Simulation summary

compound & space group & system & functional & average volume per atom [Å³/atom] & lab value \\
\hline
cubic perovskite rubidium lead triiodide & - & - & GGA-PBEsol & 48.9 & - \\
VW2NbS8 & Pmm2 & +0.75% (010) biaxial strain & PBE+D3(BJ) & 17.7 & - \\
lanthanum tantalate & R-3m & - & PET-OMat-S+D3(BJ) (machine-learned potential) & 12.3 & LaTaO4 (Cmc21): volume 13.72 Å³/atom (diffraction) \\
Cd2HgTe3 & I-4m2 & - & r²SCAN & 35.4 & - \\